Computed values

According to DFT-r2SCAN, LaMn6Sn4Ge2 [P6/mmm] (remark: doubtful) has an elastic constant C44 of 45.33 GPa, a Poisson's ratio (Hill average) of 0.185, a longitudinal speed of sound in a polycrystal of 3.998 km/s, a transverse speed of sound in a polycrystal of 2.486 km/s and an elastic Debye temperature of 303.7 K.

At the BEEF-vdW level, orthorhombic InO4W (010) [Cmmm, orthorhombic] (film 14.1 angstroms in thickness) shows a density of states within about 0.2 eV of the Fermi level of 0.507 states/eV per atom.

At the DFT-r2SCAN level, monoclinic Cd2S2Se3TeZn4 [C2, monoclinic] shows a formation energy of -0.62 eV per atom.

According to MACE-MPA-0 (machine-learned potential), orthorhombic BaMg2O3 (100) [Immm, orthorhombic] (film 3.5 angstroms in thickness) has a surface energy of 0.95 J/m².

According to vdW-DF-cx, a (110) film of NiFe (about 10 Å thick ({110} on the underlying cubic axes), with Mn for the outermost Fe) has a density of states within about 0.2 eV of the Fermi level of 0.915 states/eV per atom, a spin polarisation near the Fermi level of -62.35 % and a largest spin moment on one atom of 3.949 μB.

Experiment gives CuGaO2 (R-3m) a = 2.97, c = 17.17 Å (3-layer polytype, powder). According to DFT-r2SCAN, alpha-CuGaO2 has a lattice constant a of 2.974 Å and a lattice constant c of 17.19 Å.

According to MACE-MPA-0 (machine-learned potential), tetragonal FeGaHf4 [P4/mcc, tetragonal] has an elastic constant C44 of 38.68 GPa, a Poisson's ratio (Hill average) of 0.324, a longitudinal speed of sound in a polycrystal of 3.595 km/s, a transverse speed of sound in a polycrystal of 1.834 km/s and an elastic Debye temperature of 228.3 K.

At the DFT (LDA) level, cubic BaCaCoO6W [F-43m, cubic] shows a net magnetic moment of 0.30 μB per atom.

According to DFT-HSE06, arsenic incorporated on the germanium sublattice (As_Ge) in CuAl2-type FeGe2 (1 in every 16 substituted) (remark: doubtful: it includes the strain energy of another functional's geometry) has a substitution energy of -0.11 eV.

According to DFT-HSE06, trigonal F6GaLiTl2 (11-20) [P-3m1, trigonal] (film 8.8 angstroms in thickness) has an electron affinity of 2.07 eV.

At the DFT-r2SCAN level, tetragonal BiHf2SbTi2 (100) [I4mm, tetragonal] (film 4.0 angstroms in thickness) shows a work function of 3.64 eV.

At the DFT-PBEsol level, the (100) surface of Mg4LaIr2 [P42/mnm] (8.4 Å film) shows a surface energy of 1.35 J/m².